1. monoclinic CaCs₂Mn₂Te₄ [C2/m, no. 12]: optB88-vdW largest local magnetic moment (spin contribution) 4.213 μ_B
2. K2NiF4-type Ca₂GeO₄, -1.5% isotropic strain within the (001) plane: TASK effective mass of electrons 0.49 m₀
3. tetragonal C₅Ta₄ [I4/m, no. 87], using the Ta₄N₅ cell parameters: r²SCAN avg. NN distance r_NN 2.120 Å, average C-site bond length (first coordination sphere) 2.157 Å
4. monoclinic C₇Cl₅N [Pc, no. 7]: r2SCAN+D3(BJ) effective mass of electrons 2.63 m₀
5. trigonal Fe₃LaO₉Sr₂ [P3̄m1, no. 164], +0.5% isotropic strain within the (0001) plane: HSE06 calculated bandgap energy 0.00 eV
6. tetragonal AgCuGeTe₄Zn [I4̄, no. 82], -2% isotropic strain within the (001) plane: PBEsol calculated bandgap energy 0.00 eV
7. L12 YPt3 [Pm-3m]: LDA (VWN) average DOS within approximately ±0.2 eV of the Fermi level 0.761 states/eV per atom
8. Sr2ZrTaO6 [Fm-3m], -1% uniaxial strain along [110]: PBEsol average volume per atom 13.5 A^3/atom
9. CsKNa2Cd4P4 [I4mm]: M06-SX calculated lowest direct band-gap energy E_dir 0.877 eV
10. tetragonal BrCdCl₂Rb [P4/mmm, no. 123]: r2SCAN0 calculated bandgap energy 3.85 eV
11. tetragonal AgCrPd₂ [P4/mmm, no. 123], under 16 GPa: r²SCAN average volume per atom 14.1 A^3/atom
12. hexagonal Al₃CuIrNiSc₃ [P6̄2m, no. 189]: PBEsol average DOS within approximately ±0.4 eV of the Fermi level 0.830 states/eV per atom
13. trigonal BiGaHRb [P3m1, no. 156]: MACE-MPA-0 (machine-learned potential) (remark: without LO-TO splitting) maximum zone-center phonon frequency (no LO-TO splitting) 1458 1/cm
14. cubic CoTa [Pm3̄m, no. 221]: r²SCAN (remark: not the ground state) average DOS within approximately ±0.2 eV of the Fermi level 0.307 states/eV per atom, average v_F 4.678 10⁵ m/s, spin polarisation in the vicinity of the Fermi level 37.88 %, largest local magnetic moment (spin contribution) 1.681 μ_B, M_orb for the most magnetic atomic species 0.099 μ_B
15. orthorhombic SiV₅ [Cmmm, no. 65], +1% isotropic strain within the (001) plane: PBEsol calculated bandgap energy 0.00 eV
16. monoclinic C₅H₄Br₂OS₂ [C2/c, no. 15], under 1 GPa: r2SCAN+D3(BJ) maximum first-shell S–neighbour separation r_max 1.767 Å, ΔV/V -6.479 %
17. Mg2CdZnS4 [P3m1], +2.4% biaxial strain in the (0001) plane, other dimensions held: r²SCAN orientationally averaged effective hole mass (harmonic average) 0.711 m₀, energy relative to the unstrained structure 10.87 meV/atom, average in-plane stress (tensile positive) 3.198 GPa
18. tetragonal BBaNPd [P4/nmm, no. 129]: LDA average DOS within approximately ±0.2 eV of the Fermi level 0.162 states/eV per atom
19. orthorhombic O₃Sc₂ [Pbcn, no. 60]: r²SCAN effective mass of electrons 1.41 m₀
20. orthorhombic CrNi₂ [Pnma, no. 62]: HSE06 average DOS within approximately ±0.4 eV of the Fermi level 0.633 states/eV per atom
21. cubic HgNaPbSb [F4̄3m, no. 216]: MACE-MPA-0 (machine-learned potential) bulk modulus K 29 GPa
22. trigonal Bi₂Te₃ [P3̄m1, no. 164], -1% isotropic strain within the (0001) plane: PET-OMAD-S+D3(BJ) (machine-learned potential) energy relative to the unstrained structure 1.274 meV/atom, average in-plane stress (tensile positive) -0.612 GPa
23. 36H-CSi [P3m1, no. 156]: PET-OMAD-S (machine-learned potential) average volume per atom 10.4 A^3/atom [measured: volume = 10.33 Å³/atom (diffraction)]
24. Pb2SnO4 [I4/mmm]: HSE06 calculated bandgap energy 3.10 eV
25. tetragonal AgAl₄Ni₃ [P4/mmm, no. 123]: r²SCAN calculated bandgap energy 0.00 eV
26. HfZr2S3Te3 [Cm], at 1.5 GPa: rev-vdW-DF2 average DOS within approximately ±0.2 eV of the Fermi level 0.191 states/eV per atom
27. Ba2Ag2Pd2Sb3 [I-4m2]: OFR2 average DOS within approximately ±0.2 eV of the Fermi level 0.208 states/eV per atom
28. tetragonal CoCrPt₂ [P4/mmm, no. 123]: r2SCAN+SOC calculated bandgap energy 0.00 eV
29. monoclinic As₂W [C2/m, no. 12], +2.4% isotropic strain within the (001) plane: r²SCAN average DOS within approximately ±0.2 eV of the Fermi level 0.442 states/eV per atom, energy relative to the unstrained structure 15.78 meV/atom, average in-plane stress (tensile positive) 5.916 GPa
30. orthorhombic Bi₂CaSr₂ [Cmc2₁, no. 36], +1% isotropic strain within the (001) plane: PBEsol energy relative to the unstrained structure 0.927 meV/atom, average in-plane stress (tensile positive) 0.426 GPa
31. tetragonal Al₂Ir₂La [I4/mmm, no. 139]: HSE06 average DOS within approximately ±0.2 eV of the Fermi level 0.425 states/eV per atom, Hill-averaged shear modulus G_H 67.52 GPa, Hill Young's modulus E_H 170.9 GPa, elastic tensor component C11 237.4 GPa, elastic tensor component C12 92.34 GPa, elastic tensor component C13 68.30 GPa
32. tetragonal Na₃O₄P [I4̄2m, no. 121], using the Ag₃PO₄ cell parameters: PBEsol effective mass of electrons 0.50 m₀